Computed values

r²SCAN run on zincblende BeSe, -2.4% biaxial strain in the (111) plane (remark: without LO-TO splitting) finished: top optical phonon = 528 cm⁻¹ [measured: BeSe (F-43m): highest zone-centre phonon = 501 cm⁻¹ (film, Raman scattering)]
r²SCAN run on orthorhombic CuCoWTi (Pmmm, no. 47) finished: density of states within about 0.2 eV of the Fermi level = 0.836 states/eV per atom, mean Fermi velocity = 3.929 10⁵ m/s